Simulation summary

According to WC, a tungsten atom occupying a molybdenum lattice site (W<sub>Mo</sub>) (7-fold site) in MoTiP (Pmn2<sub>1</sub>) (25% W doping) has a DOS within ~0.4 eV of E<sub>F</sub> of 0.568 states/eV per atom.

At the LDA level, B1 MgSe shows an electron band mass of 0.28 mₑ.

At the GGA-PBEsol level, the (11-20) surface of β-MoB2 (R-3m) (9.0 Å film) shows a WF of 4.94 eV.

According to GGA-PBE, a zinc atom occupying an indium lattice site (Zn<sub>In</sub>) (next to 3 As and 1 Sb) in Ga<sub>2</sub>In<sub>2</sub>As<sub>3</sub>Sb (Pm) (substituted fraction x = 1/8) has an a of 7.033 angstrom, a b of 4.195 angstrom, a unit-cell parameter c of 7.495 angstrom, a ⟨d⟩ from the doped site to its 4 NNs of 2.546 angstrom and a volume change per atom of -1.847 %.

At the rSCAN level, a (100)-oriented LiBaTeF surface (P4/nmm) (6.7-Å-thick slab) shows a VBM depth below vacuum of 4.06 eV.

At the PET-OMAD-S (machine-learned potential) level, a neutral C interstitial in Nb2CN (R-3m) (28-atom cell, from the pure elements) shows a formation energy E<sub>f</sub> of 4.65 eV.

At the GGA-PBE level, a (11-20)-oriented Li<sub>4</sub>SrCTe surface (R3m) (6.4-Å-thick slab) (remark: doubtful: the cells may differ in a second way, such as a distortion that only some of them made, so their differences needn't come from the stated change) shows a γ<sub>surf</sub> of 0.41 J m⁻².

At the GGA-PBEsol level, a (010)-oriented BiTlCl<sub>4</sub> surface (Cmmm) (15.2-Å-thick slab) shows a calculated minimum direct band gap of 1.695 eV.

At the optB88-vdW level, an arsenic atom occupying a carbon lattice site (As<sub>C</sub>) in Si<sub>3</sub>C (P-1) (substituted fraction x = 1/8) shows a DOS within ~0.4 eV of E<sub>F</sub> of 0.149 states/eV per atom.

At the HSE06@PBE level, a (10-10)-oriented Zn<sub>3</sub>SnMg<sub>2</sub>S<sub>3</sub>Se<sub>3</sub> surface (P31m) (6.0-Å-thick slab) shows a VBM depth below vacuum of 5.33 eV.

According to r²SCAN, a neutral molybdenum vacancy (V<sub>Mo</sub>) in MAX-phase GaMo<sub>2</sub>C (32-atom simulation cell) has a mean outward displacement of first-shell atoms from the defect site of -0.089 angstrom and a max. displacement of host atoms of 0.092 angstrom.

At the revPBE level, Zn<sub>2</sub>SiGeP<sub>4</sub> (I-4) shows a mean atomic volume of 20.3 Å^3/atom.

According to GGA-PBEsol, CrBiO<sub>3</sub> (R32) has a highest spin moment of any atom of 2.385 Bohr magnetons. Experiment gives CrBiO3 (monoclinic distorted perovskite, C2/c) an ordered moment of 2.55 μB (powder, for Cr, neutron diffraction).

At the MS2 level, ordered Al<sub>0.5</sub>In<sub>0.5</sub>P (P-4m2) (remark: doubtful: it includes the strain energy of another functional's geometry) shows a ΔE<sub>mix</sub> vs. F-43m InP and F-43m AlP of 14.44 meV atom⁻¹.

According to GGA-PBEsol, neutral interstitial oxygen (O<sub>i</sub>) in In<sub>2</sub>CdO<sub>4</sub> (Imma) (28-atom simulation cell) has a max. displacement of host atoms of 0.744 angstrom.

According to GGA-PBE, a zinc atom occupying a manganese lattice site (Zn<sub>Mn</sub>) in Al<sub>5</sub>Mn<sub>2</sub> (P4/mbm) (25% Zn doping) has a DOS within ~0.4 eV of E<sub>F</sub> of 0.457 states/eV per atom, a spin polarization near E<sub>F</sub> of -16.81 %, a total magnetic moment per cell of 5.169 Bohr magnetons and a highest spin moment of any atom of 1.983 Bohr magnetons.